Computed values

With RPBE, we obtain for an orthorhombic InNi2Nd2(010) slab in No. 65 an adsorption energy of whole N2 in RPBE of -0.52 eV.
With DFT-r2SCAN, we obtain for hexagonal Ga2Be4Th5Si5 in No. 187 a formation energy of -0.61 eV per atom.
With r²SCAN+D4, we obtain for tetragonal GeS2 in No. 137 a formation energy of -0.38 eV per atom. Measurements on GeS2 (P21/c) find a formation enthalpy of -125 kJ/mol (at 298 K, by fluorine bomb calorimetry).
With r²SCAN+rVV10, we obtain for rhombohedral Ba2Cs2Te3 in No. 166 a barrier to sliding of 5.61 meV/Å² and a barrier to sliding, at the harder gap if there are two of 5.61 meV/Å².